* BiSb₃S₃Te₃ (#8), free-standing 2D crystal, layer count 2: HSE06@PBE (remark: doubtful: the step to a band edge, which was taken from another method's bands, may not hold here) EA 3.89 eV
* α-cristobalite SiO₂ (#92), (1 0 0)-oriented surface, 5.0 Å thick film: PW91 EA 2.98 eV; vs measured: SiO2 (phase not stated): electron affinity 0.9 eV
* yttrium scandium indium nitride (YScInN₃), (010)-oriented film, slab thickness of about 7 Å, indexed in the ordered cell, Y atoms nearest the surface replaced with Lu: HSE06 EA 2.38 eV
* indium gallium arsenide (In₂Ga₃As₅) (#5), (1 0 0)-oriented surface, 13.8 Å thick film: PBEsol EA 3.89 eV
* NaSbSSe (#160), (11-20)-oriented surface, 10.2 Å thick film: HSE06@PBE EA 3.46 eV
* O'3-NaNiO2 (C2/m), (100) surface, 10.0 Å film: r²SCAN EA 5.58 eV
* rhombohedral NaNbO₃ (#161), (11-20)-oriented surface, 5.4 Å thick film: PBE EA 2.18 eV
* SnSSe (Pm), sheet, 1 layer: r2SCAN+D3(BJ) EA 5.22 eV
* Zn₅SeTe₄ (#82), (1 0 0)-oriented surface, 18.9 Å thick film: HSE06@PBE EA 3.73 eV
* Sr2MgWO6 (I4/m), (100) surface, 11.1 Å film: PBEsol EA 3.59 eV
* GaAlPSb (#160), (11-20)-oriented surface, 6.3 Å thick film: LDA EA 5.06 eV
* SnSi2Ge3 (P3m1), (11-20) surface, 6.1 Å film, hydrogen-capped: PBEsol EA 3.28 eV
* indium gallium nitride (InGaN₂), (010)-oriented film, thickness ≈ 12 Å, indices referred to the ordered cell: LDA EA 4.95 eV
* SrHfSbBi (#160), (11-20)-oriented surface, 8.5 Å thick film: PBEsol EA 3.70 eV
* SrTaNO₂ (#26), (0 1 0)-oriented surface, 17.2 Å thick film: r²SCAN EA 3.74 eV
* Sn₂GeSeTe₂ (#156), (11-20)-oriented surface, 8.7 Å thick film: HSE06@PBE EA 3.87 eV
* 3C-SiC (#216), (1 1 0)-oriented surface, 4.6 Å slab, dangling bonds saturated with H: PBE EA 2.52 eV
* indium gallium aluminum arsenide (InGaAlAs₃) (#186), (10-10)-oriented surface, 10.6 Å thick film: PBEsol EA 4.09 eV
* chalcopyrite CuGaSe₂, (1 1 0)-oriented surface, 7.8 Å thick film: HSE06 EA 3.57 eV; vs measured: CuGaSe2 (I-42d): electron affinity 4 eV
* zinc-blende ZnSe (#216), (1 1 0)-oriented surface, 8.0 Å thick film: PBE+D4 EA 3.70 eV; vs measured: electron affinity 4.12 eV ((110) face, photoemission ionisation energy minus band gap)
* 2H-AlP, (11-20)-oriented surface, 11.7 Å thick film: HSE06 EA 3.65 eV
* cadmium mercury selenide (CdHgSe₂) (#156), (11-20)-oriented surface, 8.8 Å thick film: HSE06 EA 4.40 eV
* NaScSTe (#160), (11-20)-oriented surface, 6.0 Å thick film: PBE EA 3.66 eV
* tin sulfide (SnS₂) (#227), (0 0 1)-oriented surface, 10.4 Å thick film: HSE06@PBE EA 4.80 eV; vs measured: SnS2 (2H polytype, hexagonal layered, P-3m1): electron affinity 4.16 eV (single crystal, (001) face, 300 K, IPES and XPS secondary electron cut-off)